DFT results

| compound | symmetry | system | experimental value | theory | remark | theoretical VBM–CBM gap [eV] |
|---|---|---|---|---|---|---|
| Ag3O | P-31m | - | - | HSE12 | doubtful | 0.43 |
| Zn5Ag | P4/mmm | - | - | HISS | - | 0.00 |
| Zr4CN3 | R-3m | - | - | vdW-DF3-opt1 | - | 0.00 |
| Ti5MoCo4 | P4/mmm | +0.75% equibiaxial strain in (110) | - | rMS-RPBEl | - | 0.00 |
| CdZrO3 | Pnma | - | - | HSE03 | - | 3.91 |
| Hg3ZnSeTe3 | Pmm2 | - | - | HSE06 | - | 0.30 |
| CoIn2 | P4/mmm | - | - | N12-SX | - | 0.00 |
| BiAsO4 | I41/a | - | - | HSE06 | - | 4.40 |
| Cd4HgZnTe6 | P3m1 | - | - | HSE06 | - | 1.07 |
| HfV4Mo3 | P4/mmm | - | - | HSE06 | - | 0.00 |
| In4GeO8 | C2/m | - | - | HSE06 | - | 2.73 |
| LaAuSe2 | Pnnm | on the lattice of LaAuS2 | - | TPSSh | - | 1.85 |
| InAl3Sb2P2 | P3m1 | ε_[1-100] = +1%, uniaxial | - | HSE06 | - | 0.75 |
| AgAlO2 | P63/mmc | - | AgAlO2 (β, cristobalite type): band gap 2.95 eV | LAK | - | 1.96 |
| Y2Sc6N | Fm-3m | - | - | HSE06 | - | 0.00 |
| InGa3P4 | Pmm2 | - | - | r2SCANh | - | 2.19 |
| L12 MnNi3 | - | -0.8% equibiaxial strain in (001) | unstrained MnNi3 (ordered fcc, Pm-3m): band gap 0 eV (metallic, no gap) | HSE06 | - | 0.00 |
| Ge3SSe2 | C2/c | - | - | HSE06 | - | 0.00 |
| Nb4S3Se5 | P3m1 | ε_[1-100] = +1.2%, uniaxial | - | HISS | - | 0.00 |
| SrCa2LiN | P4/mmm | cell parameters taken from SrCa2AgN | - | LDA | - | 0.00 |
| CdZn3Se4 | P-43m | - | CdZn3Se4 (alloy, F-43m): band gap 2.46 eV (film, 15 K, photoluminescence) | r²SCAN | - | 1.57 |
| ZnGeN2 | P63/mmc | - | ZnGeN2 (Pna21): band gap 3.2 eV | HSE06 | doubtful | 0.41 |
| In4N3Sb | P3m1 | - | - | HSE06 | - | 0.00 |
| Ru5Cu | P-6m2 | - | - | HISS+SOC | - | 0.00 |
| B2PSb | P-4m2 | - | - | LDA (VWN) | - | 0.57 |
| NaZn2AlO4 | I-42m | - | - | HSE06 | - | 3.85 |
| AgAl2O3Cl | Cm | - | - | r2SCAN+D3(BJ) | - | 2.25 |
| Ba2GeO4 | Fddd | - | - | r2SCAN+rVV10 | - | 4.24 |
| Rb2K2BeAsP | R3m | ε_[11-20] = -2%, uniaxial | - | HSE06 | - | 1.49 |
| Sc4CNO2 | I4/mmm | - | - | HSE06 | - | 0.00 |
| PdPt3Al8 | Pm-3m | - | - | HSE06 | - | 0.00 |
| IrRu | I4_1/amd | - | - | HSE03 | - | 0.00 |